Q: What does r2SCANh give for La5Lu3Hf8O28 (#6)?
A: The bandgap calculated with spin–orbit coupling (SOC) is 5.45 eV, the theoretical density is 8.75 g/cm^3 and the formation energy with respect to competing phases is 42 meV per atom.

Q: What does HSE06, changed by as much as spin-orbit coupling changes PBE's give for Cs2PtI6 (cesium hexaiodoplatinate) (#225) (gap: HSE06, wavelength: 589, thickness: 500)?
A: The bandgap calculated with spin–orbit coupling (SOC) is 1.08 eV.
Experiment gives Cs2PtI6 (Fm-3m) an optical gap of 1.3 eV (powder, UV-vis-NIR with integrating sphere).

Q: What does hybrid DFT (HSE06) give for HfO(OH)Cl (#11)?
A: The bandgap calculated with spin–orbit coupling (SOC) is 5.61 eV and the formation energy with respect to competing phases is 64 meV per atom.